Crystal & Space group & Method & Result & lab value \\
\hline
C13H16N4O2 & P-1 & HSE06 & calculated direct band gap 3.63 eV; calculated SOC-corrected band gap 3.61 eV & - \\
SnSb3As & Cc & HSE06 & calculated direct band gap 0.85 eV; calculated SOC-corrected band gap 0.50 eV; calculated E$_{g}$^dir (with SOC) 0.82 eV & - \\
Li$_{2}$PdO$_{3}$ & C2/m & HSE06 & calculated direct band gap 3.39 eV; calculated SOC-corrected band gap 3.20 eV & band gap 2.29 eV (UV-vis diffuse reflectance) \\
Sr$_{3}$HfV$_{2}$O$_{9}$ & C2 & HSE06 & calculated direct band gap 2.32 eV; calculated SOC-corrected band gap 2.22 eV & - \\
La$_{2}$MgZnSe$_{5}$ & Cmc2$_{1}$ & r²SCAN & calculated direct band gap 1.60 eV & - \\
Ra$_{2}$LaCu$_{2}$CoO$_{7}$ & Pmmm & r²SCAN+U & calculated direct band gap 0.43 eV; calculated SOC-corrected band gap 0.40 eV & - \\
Nb$_{2}$TeO$_{8}$ & C2/m & r²SCAN & calculated direct band gap 2.94 eV; calculated SOC-corrected band gap 2.86 eV & - \\
C$_{10}$H$_{10}$OS & P$\bar{1}$ & HSE06 & calculated direct band gap 4.81 eV; calculated SOC-corrected band gap 4.76 eV & - \\
C7H9CoNO7 & P-1 & HSE06 & calculated direct band gap 4.02 eV & - \\
SrSnSe$_{2}$ & Cm & HSE06 & calculated direct band gap 0.70 eV; calculated SOC-corrected band gap 0.67 eV; calculated E$_{g}$^dir (with SOC) 0.67 eV & - \\
Na2UTiSe4 & P2/m & HSE06 & calculated direct band gap 1.14 eV & - \\
Na$_{2}$AgNbS$_{4}$ & I$\bar{4}$2m & HSE06 & calculated direct band gap 2.25 eV; calculated SOC-corrected band gap 2.23 eV & - \\